Task: estimate the DFT (PBEsol) result for Cs₂CdHgSb₂ in P6̄m2 (at the lattice parameters of Rb₂CdHgSb₂).
Answer: D(E) averaged from about 0.2 eV below to about 0.2 eV above EF 0.037 states/eV per atom

Q: What does DFT (PBEsol) give for Ni₅AuSn₆ in R3̄ (at p = 8 GPa)?
A: The wavenumber of the lowest-lying optical phonon at the Brillouin zone centre (negative if imaginary) is 69.91 cm-1.

Task: estimate the PET-OMat-S (machine-learned potential) result for MgAgAlTe₃ in Cm.
Answer: wavenumber of the lowest-lying optical phonon at the Brillouin zone centre (negative if imaginary) 34.30 cm-1

Task: estimate the MACE-MPA-0 (machine-learned potential) result for AgZnNO4 in I-4.
Answer: wavenumber of the lowest-lying optical phonon at the Brillouin zone centre (negative if imaginary) 64.30 cm-1

Q: What does DFT-LDA give for Ca₂PtNi₃ in R3̄m?
A: The D(E) averaged from about 0.2 eV below to about 0.2 eV above EF is 0.828 states/eV per atom.

Task: estimate the HSE06 hybrid DFT result for Ag₄HfTe₃S in Cm.
Answer: formation energy per atom -0.49 eV per atom

Q: What does HSE06 hybrid DFT give for Ir₄P₄Te₃S in R3 ((0001) in-plane biaxial strain of -1.5%)?
A: The calculated min. direct gap is 2.199 eV, the strain energy per atom is 8.129 meV per atom and the mean in-plane stress σ∥ (positive = tensile) is -5.092 GPa.

Task: estimate the DFT (PBEsol) result for YZrZn₂ in P4/mmm.
Answer: C13 74.49 GPa, C33 117.2 GPa, C44 56.57 GPa, ħω_p (directional average) 3.094 eV, intraband plasma energy for polarisation parallel to the basal plane 3.327 eV and intraband plasma energy for polarisation parallel to the c axis 2.563 eV

Q: What does DFT-LDA give for Ca₂AgIn in Fm3̄m (remark: without LO-TO splitting)?
A: The maximum zone-center phonon frequency (no LO-TO splitting) is 204 cm-1.

Task: estimate the DFT (PBEsol) result for CdZn₄O₅ in I4/mmm.
Answer: formation energy per atom -1.25 eV per atom

Task: estimate the r2SCAN+rVV10 result for Ni in Pm-3n.
Answer: volume 10.6 Å³ per atom
Measurements on Ni (Fm-3m) find a volume of 10.94 Å³/atom (293 K, diffraction).

Task: estimate the SevenNet-0 (machine-learned potential) result for SrPb₃Ga₄O₁₀ in P1.
Answer: arithmetic mean of the Voigt and Reuss shear moduli 38.97 GPa, modulus of elasticity (Hill average) 102.1 GPa, Voigt-Reuss-Hill Poisson ratio ν_VRH 0.310, isotropic aggregate VP 4.336 km/s, S-wave velocity of the polycrystalline material 2.276 km/s and Debye temperature from elastic wave velocities 313.8 K

Task: estimate the PET-MAD-S 1.6 (machine-learned potential) result for Pb₂Se₃S in Fmm2 (remark: doubtful: the cell and its end members may not have kept one structure).
Answer: enthalpy of mixing ΔH_mix from the I4/mcm end members PbSe₂ and PbS₂ 13.22 meV per atom

Q: What does r2SCAN meta-GGA give for BaSrSn₂S₆ in Amm2?
A: The harmonic mean of the directional hole effective masses is 0.593 mₑ.

Q: What does HSE06 hybrid DFT give for MgZrRu4 in F-43m (on the lattice of MgZrFe4)?
A: The D(E) averaged from about 0.2 eV below to about 0.2 eV above EF is 0.614 states/eV per atom.

Task: estimate the HSE06 hybrid DFT result for WPd₄ in I4/mmm (remark: doubtful).
Answer: D(E) averaged from about 0.2 eV below to about 0.2 eV above EF 0.589 states/eV per atom